Ba2LaRuO6 (space group R-3) was studied in MGGAC (remark: not the ground state), where its largest spin moment on one atom equals 2.238 μB. In experiments on Ba2LaRuO6 (P-1), the ordered moment is 1.96 μB (powder, for Ru, neutron diffraction).